Simulation summary

compound  symmetry  case  method  remark  result  experiment
alpha-quartz silica  -  ε_biax = +1.5% in the (0001) plane  DFT (PBEsol)  -  volume 13.3 Å3/atom  unstrained SiO2 (P3221): volume 12.58 Å³/atom (298 K, diffraction)
NbO6ScSr2  P4/mmm  -  DFT (PBEsol)  -  volume 13.1 Å3/atom  -
FeS2Se2Ti2  C2/m  under 10 GPa  DFT (PBEsol)  -  a-axis length 12.16 angstrom; unit-cell edge length b 3.280 angstrom; lattice constant c 5.646 angstrom; density ρ 6.104 g/cc; average nearest-neighbor distance 2.292 angstrom; minimum first-shell distance around Se 2.315 angstrom  -
CsCl-type AlPd  -  ε_biax = +1% in the (110) plane  MEAM (force field)  without LO-TO splitting  highest-frequency Γ mode without LO–TO splitting 263 cm-1  -
MoP  P63/mmc  at 10 GPa  DFT (LDA)  -  volume 13.4 Å3/atom  MoP (P-6m2) at ambient pressure: volume 14.35 Å³/atom (diffraction)
ordered GeS0.5Te0.5  Pm  ε_biax = +1.6% in the (001) plane  hybrid DFT (HSE06)  -  computed energy band gap 0.52 eV  -
C6Ta2W3Zr  Cm  uniaxially strained by -0.8% along [010]  DFT (PBE)  -  electronic density of states near the Fermi level (within about 0.4 eV) 0.373 states/eV per atom; strain energy 0.969 meV per atom; tension-positive uniaxial stress -3.319 GPa  -
ordered CdTe0.25S0.75  P-43m  uniaxially strained by +1.6% along [111]  DFT (LDA)  -  computed lowest direct band-gap energy E_dir 0.470 eV  -
In2PAs  R3m  -  GFN1-xTB (tight binding)  -  lowest optical-branch frequency at the BZ center (negative for an imaginary mode) 28.84 cm-1  -
Sr2HfSnO6  I4/m  at 6 GPa  DFT (r2SCAN)  -  effective mass of electrons 0.40 m_e  -
SeTeV  -  free-standing 2D crystal, uniaxially strained in-plane by +1.5%, normal to a shortest lattice vector  DFT (PBEsol)  -  average nearest-neighbor distance 2.541 angstrom; z_max − z_min of the atomic positions 3.310 angstrom; minimum first-shell distance around V 2.464 angstrom; longest center-to-vertex distance in the V coordination polyhedron 2.706 angstrom; resulting in-plane strain in the transverse direction -0.463 %  -
SeTe3VW  P3m1  ε_biax = +1.2% in the (0001) plane  rev-vdW-DF2  -  net magnetic moment μ 0.15 μB/atom  -
V2TaNbC4  C2/m  -  PET-OMat-S (machine-learned potential)  -  bulk modulus 281 GPa  -
HfO9Pb3Sn2  Cmmm  -  DFT (r2SCAN)  -  enthalpy of formation -2.01 eV per atom  -
θ-TaN  P-6m2  +1.2% biaxial strain in the (0001) plane  DFT (PBEsol)  -  volume 10.8 Å3/atom  unstrained TaN (P-6m2): volume 10.78 Å³/atom (diffraction)
FePt3  P4/mmm  uniaxially strained by -0.8% along [100]  DFT (LDA)  -  net magnetic moment μ 0.00 μB/atom  unstrained FePt3 (disordered fcc, Fm-3m): saturation moment per atom 1 μB (disordered by cold working, low temperature)